optB86b-vdW gives orthorhombic MoBi2O5Br2 in #38 a calculated VBM–CBM gap of 1.66 eV.
DFT-r2SCAN predicts that BaV2OF6 in Cc has a calculated VBM–CBM gap of 0.00 eV.
r2SCAN+rVV10 predicts that triclinic Ti3Pb2Rb4O7 in #2 (spin-unpolarized) has a calculated VBM–CBM gap of 0.48 eV.
r2SCAN+U predicts that monoclinic TiCu2F7 in #4 has a calculated VBM–CBM gap of 0.00 eV.
DFT-HSE06 predicts that monoclinic HgBeBa4As4 in #12 has a calculated VBM–CBM gap of 0.87 eV.
r2SCAN+rVV10 gives monoclinic BOF in #4 a calculated VBM–CBM gap of 7.59 eV.
DFT-r2SCAN predicts that Cu2HfCl4F2 in Fmmm has a calculated VBM–CBM gap of 0.81 eV.
DD-r2SCANH with spin-orbit coupling predicts that orthorhombic ZnLu2BaO5 in #62 has a calculated VBM–CBM gap of 5.61 eV.
DFT (LDA) predicts that cubic Be2CuPt in #225 has a calculated VBM–CBM gap of 0.00 eV.
r2SCAN+rVV10 gives hexagonal TaHgS2 in #187 a calculated VBM–CBM gap of 0.00 eV.
DFT-r2SCAN gives U3Au4Ga4 in C2/m a calculated VBM–CBM gap of 0.00 eV.
DFT-HSE06 predicts that Ba2Pd3O4Br2 in I4/mmm has a calculated VBM–CBM gap of 0.25 eV.
r2SCAN0 predicts that rhombohedral AlYF6 in #148 has a calculated VBM–CBM gap of 11.15 eV.
r2SCAN+rVV10 predicts that Gd(OH)3 in P21 has a calculated VBM–CBM gap of 5.10 eV.
DFT-HSE06 predicts that monoclinic KB2AsO6 in #9 has a calculated VBM–CBM gap of 4.55 eV.
r2SCAN+rVV10 gives monoclinic NbI2Br in #12 a calculated VBM–CBM gap of 0.24 eV.
r2SCAN+rVV10 predicts that rhombohedral Cu3LiSe3 in #166 has a calculated VBM–CBM gap of 0.00 eV.
DFT-r2SCAN predicts that EuZn2Ge2 in I4/mmm has a calculated VBM–CBM gap of 0.00 eV.
DD-r2SCANH with spin-orbit coupling predicts that monoclinic SnNa2Se3 in #9 has a calculated VBM–CBM gap of 2.56 eV.
DFT-r2SCAN predicts that orthorhombic VZnO3 in #63 has a calculated VBM–CBM gap of 1.72 eV.
DFT-r2SCAN gives orthorhombic Fe2MnGe2 in #51 a calculated VBM–CBM gap of 0.00 eV.
DFT-HSE06 gives LiGaO2 in P3121 a calculated VBM–CBM gap of 4.93 eV. Measurements on LiGaO2 (Pna21) find a band gap of 5.6 eV (powder, optical band gap).
DD-r2SCANH with spin-orbit coupling predicts that monoclinic Tl2Cd3C4N8 in #12 has a calculated VBM–CBM gap of 2.90 eV.
DD-r2SCANH with spin-orbit coupling gives orthorhombic PaRbF6 in #67 a calculated VBM–CBM gap of 9.79 eV.
DFT-PBE gives Ca2ReGeC in Pnma a calculated VBM–CBM gap of 0.00 eV.
DFT-HSE06 gives K3LuBr6 in P-31c a calculated VBM–CBM gap of 5.87 eV.
DFT-HSE06 gives rhombohedral YLaO3 in #148 a calculated VBM–CBM gap of 5.46 eV.
DFT-HSE06 predicts that rhombohedral BaLiAsP6 in #146 has a calculated VBM–CBM gap of 2.64 eV.
HSE06 with spin-orbit coupling gives tetragonal Cu3SbSe4 in #121 a calculated VBM–CBM gap of 0.00 eV. Experimentally, Cu3SbSe4 (I-42m) has a band gap of 0.31 eV.
DFT-HSE06 gives orthorhombic LaSbSe in #62 a calculated VBM–CBM gap of 0.55 eV.
r2SCANh predicts that tetragonal Cu2S has a calculated VBM–CBM gap of 1.56 eV. In the lab, Cu2S (chalcocite, orthorhombic) shows a band gap of 1.2 eV (direct).
DFT-r2SCAN predicts that orthorhombic Pt3Yb2 in #64 has a calculated VBM–CBM gap of 0.00 eV.